First-principles data

crystal & space group & system & functional & remark & result & measured \\
\hline
GaAlP2 & P3m1 & -1% uniaxial strain along [0001] & PBE & - & average volume per atom 20.8 Å^3/atom & - \\
Pt$_2$Al$_3$ & #164 & - & PBEsol & - & density of electronic states g(E) within roughly 0.2 eV on either side of the Fermi level 0.173 states/eV per atom; G$_{VRH}$ 82.13 GPa; Young's modulus (Voigt–Reuss–Hill average) 211.7 GPa; elastic tensor component C$_{11}$ 265.5 GPa; elastic tensor component C$_{12}$ 116.2 GPa; elastic tensor component C$_{13}$ 107.0 GPa & - \\
Li$_2$O & #225 & - & PBEsol & - & wavenumber of the lowest-lying optical phonon at the Brillouin zone centre (negative if imaginary) 450.5 cm^-1; lattice thermal conductivity at 300 K, averaged over x, y and z 21.24 W/m-K; Tr(κ$_L$)/3 at 300 K with zero isotopic mass variance 21.95 W/m-K & - \\
hcp Zn & #194 & +4.5% biaxial strain in the (11-20) plane & PET-MAD-S 1.6 (machine-learned potential) & doubtful: it relaxed to a cell whose proportions differ from the given one's by over 8% & average volume per atom 16.3 Å^3/atom & unstrained Zn (P63/mmc): volume 15.21 Å³/atom (diffraction) \\
half-Heusler LuNiSb & F-43m & - & PET-OMAD-S (machine-learned potential) & without LO-TO splitting & highest phonon wavenumber at q = 0 (without LO–TO splitting) 184 cm^-1 & - \\
fluorite-type SrCl2 & Fm-3m & - & HSE06 & - & theoretical E$_g$^dir 6.991 eV & band gap 7.5 eV (Cl K and L2) \\
AlBN2 & R3m & -1.6% biaxial strain in the (0001) plane & PBEsol on HSE06 bands with spin–orbit coupling & - & direction-averaged μ$_e$ at 300 K 307.5 cm2/V·s; electron mobility at 300 K averaged over directions in the strained plane 244.6 cm2/V·s; μ$_e$,⊥(300 K) along the strain-plane normal 433.4 cm2/V·s; directionally averaged hole mobility at 300 K 39.86 cm2/V·s; hole mobility at 300 K averaged over directions in the strained plane 54.61 cm2/V·s; hole mobility μ$_⊥$ at 300 K (perpendicular to the strain plane) 10.37 cm2/V·s & - \\
YSe & #225 & on the lattice of YS & r2SCAN & without LO-TO splitting & highest phonon wavenumber at q = 0 (without LO–TO splitting) 258 cm^-1 & - \\
hcp Re & P63/mmc & at 7.5 GPa & r2SCAN & - & ρλ product along [001] 4.530 10⁻¹⁶ Ω m² & - \\
rock-salt SrTe & Fm-3m & +0.8% biaxial strain in the (001) plane & HSE06@PBE & - & theoretical E$_g$^dir 3.248 eV & unstrained SrTe (Fm-3m): smallest direct gap 3.6 eV (optical spectroscopy) \\
ScAgSe$_2$ & #164 & +1.5% biaxial strain in the (0001) plane & GLLB-SC & - & theoretical energy band gap 1.68 eV & - \\
InScN$_2$ & #156 & - & PBE & - & theoretical E$_g$^dir 1.387 eV & - \\